| compound | symmetry | case | lab value | functional | remark | result |
|---|---|---|---|---|---|---|
| CsIn(AsO4)F | Pna21 | - | - | HSEsol | - | volume 17.0 Å³ per atom |
| MnN5Y4 | C2/m, #12 | - | - | r2SCAN meta-GGA | - | density 5.92 g/cm³; cohesive energy 6.05 eV/atom |
| CuF7OSn | P-1, #2 | - | - | r2SCAN+rVV10 | - | formation energy -2.00 eV per atom |
| Fe6S11Zn2 | C2, #5 | - | - | r2SCAN meta-GGA | - | bulk modulus 36 GPa |
| Ba2FeMnO12Sr2TaW (0001) | R3, #146 | - | - | r2SCAN meta-GGA | may be polar | surface energy 1.12 J/m² |
| Co8Ge3Mn4P | I4/mmm, #139 | - | - | r2SCAN meta-GGA | - | bulk modulus 218 GPa |
| O3ZnZr | R-3, #148 | - | - | r2SCAN meta-GGA | - | magnetic moment 0.00 μB per atom |
| NiO5Pd2 | P2_1/c, #14 | - | - | r2SCAN+U | - | volume 10.4 Å³ per atom |
| BaP2Pt3Zn2 | P-3m1, #164 | - | - | r2SCAN meta-GGA | - | mass that the first step gives off as Zn 3.6 % |
| Sn3O5Te | P2/m | - | - | r2SCAN+rVV10 | - | formation energy -1.62 eV per atom |
| Co2FeGa | Fm-3m, #225 | - | - | DFT (PBEsol) | - | density 9.03 g/cm³; energy above competing phases -22 meV/atom; states at Fermi level 0.26 per eV per atom |
| O3-CoNaO2 | - | - | - | r2SCAN meta-GGA | - | shear modulus 105 GPa; Young's modulus 258 GPa |
| Ca3RhBi3 | P21/m | - | - | r2SCAN meta-GGA | - | density 6.77 g/cm³; energy above competing phases 64 meV/atom; cohesive energy 3.42 eV/atom; states at Fermi level 0.44 per eV per atom |
| beta-N4Si3 | P6_3/m, #176 | - | volume = 10.40 Å³/atom (295 K, diffraction) | r2SCAN meta-GGA | - | volume 10.4 Å³ per atom |
| PbAu2O5 | C2/c | - | - | r2SCAN+rVV10 | - | magnetic moment 0.00 μB per atom |
| NbFe12Co3Be32 | I-4m2 | - | - | r2SCAN meta-GGA | - | magnetic moment 0.66 μB per atom |
| AsFeNa | P4/nmm, #129 | - | - | r2SCAN meta-GGA | - | shear modulus 31 GPa; Young's modulus 76 GPa |
| AlC3N5 | P212121 | - | - | r2SCAN+rVV10 | - | formation energy -0.31 eV per atom |
| AlPtSc2 | P4/mmm, #123 | - | - | r2SCAN meta-GGA | with spin-orbit coupling | energy above competing phases 75 meV/atom |
| AlFeOs2 | P-3m1, #164 | - | - | r2SCAN meta-GGA | - | largest atomic moment 2.78 μB; magnetisation 0.00 T; size of the spin polarisation at Fermi level 0.00 %; lead of parallel spins over the best other order -54 meV per magnetic atom |
| In22Nb9Si4 | P4/mbm, #127 | no spin | - | r2SCAN meta-GGA | - | volume 22.7 Å³ per atom |
| BaPd3Si5 | Cm, #8 | - | - | r2SCAN meta-GGA | - | volume 19.4 Å³ per atom |
| Cr4Si3 | P-1, #2 | - | - | r2SCAN meta-GGA | - | density 5.62 g/cm³; energy above competing phases 40 meV/atom; cohesive energy 4.18 eV/atom; states at Fermi level 0.45 per eV per atom |
| O12ReTi5 | P2/c, #13 | - | - | r2SCAN+U | - | largest atomic moment 1.28 μB; magnetisation 0.00 T; lead of parallel spins over the best other order -33 meV per magnetic atom |
| PdC | P-3 | - | - | r2SCAN+rVV10 | the magnetic order is undecided | magnetic moment 0.21 μB per atom |
| Cd3Cr8NiS16 (10-11) | P6_3mc, #186 | - | - | r2SCAN meta-GGA | - | surface energy 1.01 J/m² |
| As4CdCu3 | I-42m, #121 | - | - | r2SCAN+rVV10 | - | density 7.34 g/cm³; energy above competing phases 288 meV/atom; cohesive energy 3.01 eV/atom; states at Fermi level 0.37 per eV per atom |
| Ag3Bi2Rb3 | R-3m, #166 | - | - | HSE06 hybrid DFT | - | computed band gap 1.55 eV |
| S5Ta2 | Pm, #6 | - | - | r2SCAN+rVV10 | - | magnetic moment 0.01 μB per atom |
| Mg2MnAl3 | Ama2 | - | - | r2SCAN meta-GGA | - | formation energy -0.14 eV per atom |
| YPSe3 | P-1 | - | - | r2SCAN+rVV10 | - | density 4.81 g/cm³; energy above competing phases 52 meV/atom; cohesive energy 4.30 eV/atom |
| Mn3MoNbP5 | P6_3mc, #186 | - | - | r2SCAN+rVV10 | - | density 5.90 g/cm³; energy above competing phases 24 meV/atom; cohesive energy 4.79 eV/atom; states at Fermi level 0.52 per eV per atom |